DFT results

Calculations on CuCd2GaSe4 (No. 31) with r2SCAN yield a V/N of 25.2 Å³ per atom.

With r2SCAN+U, we obtain for Y7Cu16TiO32 (No. 1) a V/N of 10.7 Å³ per atom.

Calculations on Co2Ni13 (No. 2) with PBEsol yield a V/N of 10.4 Å³ per atom.

Calculations on rhombohedral Sb2Te3 (No. 166) (no spin) with r2SCAN yield a V/N of 34.2 Å³ per atom. In experiments on Sb2Te3 (R-3m), the volume is 31.24 Å³/atom (diffraction).

Calculations on Zr3GeO8 (No. 121) (no spin) with r2SCAN yield a V/N of 11.0 Å³ per atom. When Zr3GeO8 (I-42m) is measured, the volume is 10.91 Å³/atom (diffraction).

Calculations on Y8MnNi8Bi7 (F-43m) with r2SCAN yield a V/N of 22.3 Å³ per atom.

Calculations on BaAg3Zn2 (No. 191) with r2SCAN+rVV10 yield a V/N of 20.9 Å³ per atom.

Calculations on ScGa(BO3)2 (No. 148) with r2SCAN+rVV10 yield a V/N of 9.2 Å³ per atom.

With r2SCAN, we obtain for spinel CdGa2O4 (No. 227) a V/N of 11.4 Å³ per atom.

Calculations on Sr2ScTaO6 (No. 14) with r2SCAN yield a V/N of 13.1 Å³ per atom.

Calculations on AuSc16Mo7O48 (No. 69) with r2SCAN yield a V/N of 11.7 Å³ per atom.

With r2SCAN, we obtain for Cu2CdGeTe3Se (No. 8) a V/N of 27.2 Å³ per atom.

With r2SCAN, we obtain for Ti8Ga4CN3 (No. 164) a V/N of 13.1 Å³ per atom.

Calculations on Co9GaB8 (No. 63) (no spin) with r2SCAN yield a V/N of 8.2 Å³ per atom.

With r2SCAN+rVV10, we obtain for t-Te a V/N of 34.2 Å³ per atom. In experiments on Te (P3121), the volume is 33.94 Å³/atom (diffraction).

Calculations on ordered AgGaSe1.5S0.5 (No. 5) with HSE06 yield a V/N of 24.2 Å³ per atom.

With r2SCAN, we obtain for Zr2Ti2Co2Ga5 (P2/m) a V/N of 16.0 Å³ per atom.

Calculations on Ba16Zr3Ti12RuO48 (No. 1) with r2SCAN yield a V/N of 13.3 Å³ per atom.

Calculations on Y2Ag3 (No. 139) with r2SCAN yield a V/N of 22.3 Å³ per atom.

With r2SCAN, we obtain for CaGe2B2O8 (No. 62) a V/N of 11.2 Å³ per atom.

Calculations on BaSBr (No. 14) with r2SCAN yield a V/N of 33.5 Å³ per atom.

Calculations on Y2Mn2Co15 (No. 166) with r2SCAN yield a V/N of 12.9 Å³ per atom.

Calculations on Bi4ZrSi5O18 (No. 6) with r2SCAN yield a V/N of 14.2 Å³ per atom.

Calculations on MgHf (No. 129) with r2SCAN yield a V/N of 22.5 Å³ per atom.